Task: estimate the PBEsol result for LiGaSnSe4 (space group I-4).
Answer: cell volume per atom 25.7 Å³ per atom

Q: What does PET-OMat-S (machine-learned potential) give for MgZrCoIn (space group P42/mmc)?
A: The cell volume per atom is 18.3 Å³ per atom.

Task: estimate the LDA result for Mo3S2Te4 (space group P3m1) (at 4.5 GPa).
Answer: cell volume per atom 20.4 Å³ per atom

Task: estimate the WC result for Ge6Se5Te (space group C2/m) (at 2 GPa).
Answer: cell volume per atom 22.5 Å³ per atom

Q: What does r2SCAN give for PbCdSnTe3 (space group P3m1) (+3.6% biaxial strain in the (0001) plane)?
A: The cell volume per atom is 32.7 Å³ per atom.

Q: What does SevenNet-0 (machine-learned potential) give for ZrPdCuTl (space group F-43m)?
A: The cell volume per atom is 17.9 Å³ per atom.

Q: What does BLYP give for Co2B (space group I4/mcm)?
A: The cell volume per atom is 9.1 Å³ per atom.
In experiments on Co2B (I4/mcm), the volume is 8.85 Å³/atom (diffraction).

Q: What does PBEsol give for Mo2GaC (space group R3m)?
A: The cell volume per atom is 12.9 Å³ per atom.

Q: What does rMS-RPBEl give for BaNbS3 (space group Pm-3m)?
A: The cell volume per atom is 23.5 Å³ per atom.

Task: estimate the SevenNet-0 (machine-learned potential) result for In2SnS (space group Cm).
Answer: cell volume per atom 33.1 Å³ per atom

Q: What does r2SCAN give for W3Pb (space group Pm-3n) (+1% biaxial strain in the (111) plane)?
A: The cell volume per atom is 17.5 Å³ per atom.

Q: What does LDA give for Sn3PbTe4 (space group Pm-3m) (at 1.5 GPa)?
A: The cell volume per atom is 29.7 Å³ per atom.

Task: estimate the rev-vdW-DF2 result for demicheleite-(Br) (BiSBr).
Answer: cell volume per atom 27.6 Å³ per atom
As measured, it has a volume of 26.00 Å³/atom (diffraction).

Task: estimate the HSE06 result for infinite-layer SrCuO2 (-1.2% biaxial strain in the (100) plane).
Answer: cell volume per atom 13.0 Å³ per atom

Q: What does PET-OMat-S (machine-learned potential) give for V11Fe (space group Immm)?
A: The cell volume per atom is 13.1 Å³ per atom.

Q: What does r2SCAN give for Fe2Pd8Co (space group C2/m)?
A: The cell volume per atom is 14.3 Å³ per atom.

Task: estimate the r²SCAN+rVV10 result for Ge2SnS3Se3 (space group P3m1).
Answer: cell volume per atom 22.5 Å³ per atom

Q: What does PET-OMat-S (machine-learned potential) give for Pt5NiZn4 (space group P4/mmm)?
A: The cell volume per atom is 14.4 Å³ per atom.

Q: What does r2SCAN give for Mn5Co (space group Amm2)?
A: The cell volume per atom is 10.3 Å³ per atom.

Q: What does r2SCAN give for Ni3Au3Sn2 (space group Pm) (-0.8% biaxial strain in the (001) plane)?
A: The cell volume per atom is 15.7 Å³ per atom.

Task: estimate the SevenNet-0 (machine-learned potential) result for CdNiC2O6 (space group R-3).
Answer: cell volume per atom 10.6 Å³ per atom

Q: What does SevenNet-0 (machine-learned potential) give for NiAuIn (space group Imma) (+1.6% uniaxial strain along [010])?
A: The cell volume per atom is 18.5 Å³ per atom.

Task: estimate the MACE-MPA-0 (machine-learned potential) result for RhCo (space group Pm-3m).
Answer: cell volume per atom 13.0 Å³ per atom

Q: What does HSE06 give for Li2Ta2SeS3 (space group P3m1)?
A: The cell volume per atom is 16.0 Å³ per atom.